Computed values

Compound; Symmetry; Case; Functional; Remark; Result; measured
ordered W0.5Mo0.5S2; P-6m2; neutral W antisite on the Mo site, simulation box of 24 atoms; DFT (LDA); -; "calculated largest spacing between adjacent energy levels near the Fermi level 0.752 eV; calculated energy gap between occupied and unoccupied states 0.752 eV"; undoped W0.5Mo0.5S2 (alloy, P63/mmc): band gap 1.4 eV (photoluminescence at ambient conditions)
TiSi2O6; C2; P incorporated on the O sublattice (site 3 of 3), 1 out of 24; DFT (LDA); -; "calculated largest spacing between adjacent energy levels near the Fermi level 1.457 eV; calculated energy gap between occupied and unoccupied states 0.788 eV"; -
Th2SiGeO8; I-4m2; In incorporated on the Ge sublattice, 1 out of 4; DFT (r2SCAN); -; "calculated largest spacing between adjacent energy levels near the Fermi level 4.810 eV; calculated energy gap between occupied and unoccupied states 0.000 eV"; -
2H-MoS2; P63/mmc; +0.75% biaxial strain in the (0001) plane; GFN1-xTB (tight binding); -; "calculated largest spacing between adjacent energy levels near the Fermi level 1.489 eV; calculated energy gap between occupied and unoccupied states 1.489 eV"; -
GaF3; R-3c; neutral F-site vacancy, simulation box of 32 atoms; DFT (PBE); -; "calculated largest spacing between adjacent energy levels near the Fermi level 3.810 eV; calculated energy gap between occupied and unoccupied states 0.000 eV"; undoped GaF3 (R-3c): band gap 9.8 eV
In2SeS; P3m1; -; PBE+D3(BJ); -; "calculated largest spacing between adjacent energy levels near the Fermi level 0.482 eV; calculated energy gap between occupied and unoccupied states 0.482 eV"; -
In2GaN3; P63mc; -; DFT (r2SCAN); -; "calculated largest spacing between adjacent energy levels near the Fermi level 0.414 eV; calculated energy gap between occupied and unoccupied states 0.414 eV"; -
SnGeS2Se2; -; Ga incorporated on the Ge sublattice in a sheet, 16.7% Ga substitution; DFT (r2SCAN); -; "calculated largest spacing between adjacent energy levels near the Fermi level 0.655 eV; calculated energy gap between occupied and unoccupied states 0.000 eV"; -
BN; P-6m2; O incorporated on the N sublattice (site 1 of 2), 1 out of 18; rev-vdW-DF2; doubtful: the moment doesn't fit the electron count, so bands are partly filled on this k-mesh; "calculated largest spacing between adjacent energy levels near the Fermi level 3.841 eV; calculated energy gap between occupied and unoccupied states 0.000 eV"; undoped BN (P-6m2): optical gap 6.04 eV (deep-UV cryogenic micro-photoluminescence of the exciton)
ordered MgS0.5Se0.5; R-3m; -; HSE06@PBE; -; "calculated largest spacing between adjacent energy levels near the Fermi level 2.877 eV; calculated energy gap between occupied and unoccupied states 2.877 eV"; -
ordered AlAs0.875Sb0.125; C2; Zn incorporated on the Al sublattice (site 2 of 4), 1 out of 16; DFT (LDA); -; "calculated largest spacing between adjacent energy levels near the Fermi level 1.248 eV; calculated energy gap between occupied and unoccupied states 0.000 eV"; -
HfThSi2O8; I-4m2; neutral Si-site vacancy (site 1 of 2), simulation box of 36 atoms; DFT (PBEsol); -; "calculated largest spacing between adjacent energy levels near the Fermi level 2.921 eV; calculated energy gap between occupied and unoccupied states 2.921 eV"; -
ScAlO3; R32; Ti substituting for Sc, 1 in 8; AM05; -; "calculated largest spacing between adjacent energy levels near the Fermi level 3.402 eV; calculated energy gap between occupied and unoccupied states 0.224 eV"; -
CdScInO4; R3m; neutral Cd-site vacancy, simulation box of 28 atoms; hybrid DFT (HSE06); -; "calculated largest spacing between adjacent energy levels near the Fermi level 1.535 eV; calculated energy gap between occupied and unoccupied states 0.861 eV; total spin magnetic moment of the cell 2 μB; largest single-site spin moment (m_max) 0.607 μB"; -
α-Ge3N4; -; neutral N interstitial, simulation box of 28 atoms; DFT (PBE); -; "calculated largest spacing between adjacent energy levels near the Fermi level 0.754 eV; calculated energy gap between occupied and unoccupied states 0.754 eV"; -
Ga5Al2Sb7; Imm2; In incorporated on the Ga sublattice (site 1 of 3), 1 out of 10; HSE06@PBE; -; "calculated largest spacing between adjacent energy levels near the Fermi level 0.903 eV; calculated energy gap between occupied and unoccupied states 0.903 eV"; -
MgCd2ZnO4; Pm; neutral Zn antisite on the Cd site (site 2 of 2), simulation box of 32 atoms; DFT (PBE); -; "calculated largest spacing between adjacent energy levels near the Fermi level 0.586 eV; calculated energy gap between occupied and unoccupied states 0.586 eV"; -
BiSb3SeTe5; Cm; neutral Te interstitial, simulation box of 30 atoms; HSEsol; -; calculated largest spacing between adjacent energy levels near the Fermi level 0.391 eV; -
SnSi2O6; C2; Ga incorporated on the Sn sublattice, 1 out of 4; hybrid DFT (HSE06); -; "calculated largest spacing between adjacent energy levels near the Fermi level 4.495 eV; calculated energy gap between occupied and unoccupied states 0.000 eV; total spin magnetic moment of the cell 1 μB; largest single-site spin moment (m_max) 0.166 μB"; -
TiSnS3Se; P3m1; -; hybrid DFT (HSE06); -; "calculated largest spacing between adjacent energy levels near the Fermi level 0.808 eV; calculated energy gap between occupied and unoccupied states 0.808 eV"; -
In2Ga3P2As3; Cm; neutral As antisite on the Ga site (next to 2 As and 2 P), simulation box of 30 atoms; PBEsol0; doubtful: the step to a band edge, which was taken from another method's bands, may not hold here; "calculated largest spacing between adjacent energy levels near the Fermi level 1.616 eV; calculated energy gap between occupied and unoccupied states 1.616 eV"; -
theta-Al2O3; C2/m; neutral O vacancy (site 1 of 3), 30-atom cell; HSE06@PBE; -; "calculated largest spacing between adjacent energy levels near the Fermi level 4.365 eV; calculated energy gap between occupied and unoccupied states 4.365 eV"; undoped Al2O3 (θ, C2/m): band gap 7.4 eV
willemite-II Si3N4; I-43d; Se incorporated on the N sublattice, 1 out of 16; DFT (PBEsol); -; "calculated largest spacing between adjacent energy levels near the Fermi level 2.040 eV; calculated energy gap between occupied and unoccupied states 0.000 eV"; undoped Si3N4 (amorphous): band gap 5.0 eV (stoichiometric)
Ba3W2O9; R-3c; -; HSE06@PBE; -; "calculated largest spacing between adjacent energy levels near the Fermi level 5.267 eV; calculated energy gap between occupied and unoccupied states 5.267 eV"; -
ordered In0.25Ga0.75Se; P3m1; neutral Se-site vacancy (site 2 of 4), simulation box of 32 atoms; hybrid DFT (HSE06); doubtful; calculated largest spacing between adjacent energy levels near the Fermi level 0.683 eV; -
orthorhombic La2Ti2O7; Cmc21; -; DFT (r2SCAN); -; "calculated largest spacing between adjacent energy levels near the Fermi level 3.254 eV; calculated energy gap between occupied and unoccupied states 3.254 eV"; La2Ti2O7 (P21): optical gap 4.0 eV
In2Ga3Al2As7; P1; Zn incorporated on the Ga sublattice (site 3 of 3), 1 out of 6; rSCAN; -; "calculated largest spacing between adjacent energy levels near the Fermi level 0.903 eV; calculated energy gap between occupied and unoccupied states 0.000 eV"; -
ordered MoS1.75Se0.25; Cm; Cl incorporated on the S sublattice (site 2 of 7), 14.3% Cl substitution; PBE+D3(BJ); -; "calculated largest spacing between adjacent energy levels near the Fermi level 0.455 eV; calculated energy gap between occupied and unoccupied states 0.000 eV"; -
NaScO2; R-3m; +4.5% biaxial strain in the (0001) plane; DFT (PBE); -; "calculated largest spacing between adjacent energy levels near the Fermi level 4.022 eV; calculated energy gap between occupied and unoccupied states 4.022 eV"; -
Li5PCl2; P2/m; -; DFT (PBE); -; "calculated largest spacing between adjacent energy levels near the Fermi level 1.647 eV; calculated energy gap between occupied and unoccupied states 1.647 eV"; -
LaSc2BiO6; R3; neutral O-site vacancy (3-fold site), simulation box of 30 atoms; DFT (PBEsol); -; "calculated largest spacing between adjacent energy levels near the Fermi level 1.400 eV; calculated energy gap between occupied and unoccupied states 1.400 eV"; -
PbS; P63mc; neutral F at an interstitial site, simulation box of 36 atoms; DFT (LDA); -; "calculated largest spacing between adjacent energy levels near the Fermi level 0.325 eV; calculated energy gap between occupied and unoccupied states 0.000 eV"; undoped PbS (phase not stated): band gap 0.41 eV (direct, bulk)